DFT results

When TaWCo6 (P-6m2) (+0.75% biaxial strain in the (11-20) plane) is calculated with PET-OMat-S (machine-learned potential), the strain energy is 1.833 meV/atom and the ⟨σ∥⟩ (tension positive) is 3.306 GPa.
We ran vdW-DF-cx on an atomically thin sheet of Pb2SSe (uniaxial Δa/a0 = +2%, with a the shortest lattice vector) and found that its calculated smallest direct gap is 1.287 eV.
We ran PET-OMat-S (machine-learned potential) on cubic calcium titanium molybdenum oxide Ca2TiMoO6 (Fm-3m) and found that its cell volume per atom is 12 Å^3/atom.
When cubic perovskite barium titanate (under biaxial strain of +1.6% in the (001) plane, other dimensions fixed) is calculated with DFT-PBE, the mean nearest-neighbor separation is 2.199 Å, the minimum first-shell coordination distance d_min of O is 2.015 Å and the first-shell O bond distance (max.) is 2.047 Å.
In experiments on unstrained CrSb (B8_1 (NiAs type), P63/mmc), the ordered moment is 2.7 μB (for Cr, given as 2S, below Neel point, neutron diffraction). When NiAs-type chromium antimonide (uniaxially strained by +1% along [11-20]) is calculated with WC, the N(E) within ~0.2 eV of EF is 0.574 states/eV per atom, the mean Fermi velocity ⟨vF⟩ is 4.562 10⁵ m/s, the spin polarization ratio near the Fermi energy is 31.26 % and the highest spin magnetic moment among all atomic sites is 2.833 μ_B.
When cubic calcium ruthenium trioxide (CaRuO3) (Pm-3m) (keeping the CaSnO3 lattice) is calculated with DFT-PBE, the N(E) within ~0.2 eV of EF is 0.345 states/eV per atom, the spin polarization ratio near the Fermi energy is -30.30 % and the highest spin magnetic moment among all atomic sites is 1.600 μ_B.
We ran PET-OMAD-S (machine-learned potential) on TaZr2TiSi8 (Amm2) and found that its cell volume per atom is 15 Å^3/atom.
We ran PBE+U on rhombohedral lead iron niobium oxide Pb2FeNb6O18 (R3) and found that its calculated gap between occupied and unoccupied bands at the sampled k-points (may overestimate the band gap, reported as 0 below 0.1 eV) is 2.38 eV.
Experiment gives TiO2 (P42/mnm) a volume of 10.41 Å³/atom (diffraction). When trigonal titanium dioxide (TiO2) (P3_221) is calculated with SevenNet-0 (machine-learned potential), the cell volume per atom is 20 Å^3/atom.
When WC-type niobium nitride is calculated with DFT-PBEsol, the N(E) within ~0.2 eV of EF is 0.124 states/eV per atom.
When tetragonal strontium hafnium titanium oxide Sr2HfTiO6 (P4/mmm) is calculated with PBEsol+U (remark: doubtful), the harmonic mean of the directional hole effective masses is 1.323 m0.
When an atomically thin sheet of indium monotelluride (InTe) is calculated with SCAN, the CBM depth below vacuum is 3.8 eV.
When trigonal calcium cadmium tin hydride CaCdSnH2 (P3m1) is calculated with DFT-PBEsol, the G_Hill is 19.44 GPa, the VRH Young's modulus is 50.81 GPa, the c11 is 84.09 GPa, the c12 is 53.54 GPa, the c13 is 25.99 GPa and the c33 is 47.21 GPa.
When cubic barium zirconium hafnium oxide Ba2ZrHfO6 (Fm-3m) is calculated with rev-vdW-DF2, the electron band mass is 0.47 m0.
We ran DFT-PBE on trigonal Ge2InScTe5 (P3m1) (under an applied pressure of 1 GPa) and found that its N(E) within ~0.2 eV of EF is 0.417 states/eV per atom.
When tetragonal tantalum vanadium sulfide Ta3VS10 (P4mm) (under an applied pressure of 4 GPa) is calculated with revPBE (remark: doubtful), the highest spin magnetic moment among all atomic sites is 0.334 μ_B.
When cubic titanium (Ti) (Fm-3m) is calculated with WC, the N(E) within ~0.2 eV of EF is 1.744 states/eV per atom and the mean Fermi velocity ⟨vF⟩ is 3.364 10⁵ m/s.
We ran PET-OMAD-S (machine-learned potential) on tetragonal intermetallic MoAl2 (I4_1/amd) (remark: without LO-TO splitting) and found that its highest Γ-point phonon frequency is 387 1/cm.
When monoclinic lutetium aluminum tantalum oxide LuAlTa2O8 (P2) is calculated with MACE-MPA-0 (machine-learned potential), the lowest Γ-point phonon frequency excluding acoustic modes (imaginary reported as negative) is 84.63 1/cm.
When tetragonal lead copper sulfide PbCu2S2 (I4/mmm) is calculated with PET-OMat-S (machine-learned potential), the bulk modulus B0 is 68 GPa.
When delta3-molybdenum mononitride (uniaxially strained by +1% along [0001]) is calculated with DFT-PBE, the average lateral strain is -0.294 %.
We ran DFT-PBE on orthorhombic zirconium titanium iron hydride ZrTiFe2H2 (Amm2) and found that its N(E) within ~0.2 eV of EF is 0.765 states/eV per atom, its spin polarization ratio near the Fermi energy is -17.26 % and its highest spin magnetic moment among all atomic sites is 0.326 μ_B.
We ran DFT-PBEsol on cubic barium metaplumbate (Pm-3m) and found that its E_f is -1.8 eV atom⁻¹.
When unstrained Si (Fd-3m) is measured, the volume is 20.02 Å³/atom (300 K, diffraction). When R8 silicon (R-3) (-1% equibiaxial strain in (0001)) is calculated with spline MEAM (force field) (remark: doubtful: this method may have relaxed the cell to another structure than the given one), the cell volume per atom is 17 Å^3/atom.
When hexagonal copper zinc oxide CuZn2O3 (P6_3mc) is calculated with DFT-PBE, the E_f is -1.1 eV atom⁻¹.
We ran DFT-PBE on cubic barium zirconium titanium oxide Ba2ZrTiO6 (Fm-3m) and found that its cell volume per atom is 14 Å^3/atom.
Measurements on TlCl (Pm-3m) find a volume of 29.68 Å³/atom (diffraction). We ran DFT-PBEsol on cubic thallium chloride (TlCl) (F-43m) and found that its cell volume per atom is 43 Å^3/atom.
When monoclinic magnesium cadmium zinc oxide MgCdZn2O4 (Pm) is calculated with DFT-PBEsol (remark: doubtful), the harmonic mean of the directional hole effective masses is 1.089 m0.
We ran TPSS on rhombohedral GeSiSn2 (R3m) and found that its N(E) within ~0.2 eV of EF is 0.176 states/eV per atom and its mean Fermi velocity ⟨vF⟩ is 4.744 10⁵ m/s.
Experiment gives unstrained ZnS (phase not stated) a static permittivity of 8 (impurity-activated phosphor, unexcited, approximate value). When wurtzite ZnS (P63mc) (-1.6% biaxial strain in the (0001) plane) is calculated with DFT-PBEsol, the low-frequency dielectric constant is 9.
We ran DFT-PBEsol on trigonal Al2AsBi (P3m1) (keeping the Al2AsSb lattice) (remark: without LO-TO splitting) and found that its highest Γ-point phonon frequency is 370 1/cm.
When orthorhombic GeS2Sn (Pmn2_1) is calculated with rev-vdW-DF2, the cell volume per atom is 23 Å^3/atom.